Calculated properties

[rVV10] V2Ti4MoN7 in R3m: calculated energy gap = 0.0 eV
[DFT-PBEsol] NbFeSb in F-43m: incompressibility = 184 GPa
[vdW-DF-C09] MnTlCs2Cl6 in Fm-3m: N(E) within ~0.2 eV of EF = 0.209 states/eV per atom, spin polarization ratio near the Fermi energy = 100 %, maximum local spin moment = 3.833 μB
[DFT-PBE] AgW4 in I4/m: c-axis resistivity–mean free path product = 8.099 10⁻¹⁶ Ω m²
[PET-OMat-S (machine-learned potential)] Bi2AuAgBa2 in P-6m2, -3% uniaxial strain along [0001] (remark: without LO-TO splitting): top zone-centre optical mode = 115 cm⁻¹
[DFT-PBEsol] ScPb2NbO6 in Amm2: incompressibility = 109 GPa
[BLYP] olivine lithium iron phosphate, +0.5% uniaxial strain along [100] (remark: not the ground state): maximum local spin moment = 3.608 μB [lab value: unstrained LiFePO4 (olivine, Pnma): ordered moment 3.93 μB (single crystal, for Fe, 10 K, single-crystal neutron diffraction)]
[PET-OMat-S (machine-learned potential)] Sn2Cs2Cl3Br3 in P-4m2: mean atomic volume = 39 Å³ per atom
[DFT-PBEsol] In2GaSb3 in P3m1, +2% biaxial strain in the (0001) plane: calculated energy gap = 0.0 eV
[DFT-PBE] RuW2NbO8 in Cmmm (remark: doubtful): N(E) within ~0.4 eV of EF = 0.330 states/eV per atom
[DFT-PBEsol] SiO2 in P6222, -0.75% uniaxial strain along [1-100]: mean atomic volume = 14 Å³ per atom [lab value: unstrained SiO2 (P6222): volume 13.23 Å³/atom (diffraction)]
[PBE+D3(BJ)] MgCdBr2I2 in Pmm2: a = 4.225 angstrom, lattice parameter b = 4.234 angstrom, c-axis lattice parameter = 12.02 angstrom, crystal density = 4.248 g cm⁻³, average nearest-neighbor distance = 2.651 angstrom
[rev-vdW-DF2] Ge4SSe2Te in Pm: mean atomic volume = 24 Å³ per atom
[DFT-PBE] Ti2PbBaO6 in Pmm2: mean atomic volume = 14 Å³ per atom
[vdW-DF2] rock-salt HfC in Fm-3m, +2.25% shear strain between [001] and [110] (remark: without LO-TO splitting): top zone-centre optical mode = 389 cm⁻¹
[DFT-PBEsol] ScYCe2O6 in P3m1, at 4 GPa: net magnetization = 0.2 μB/atom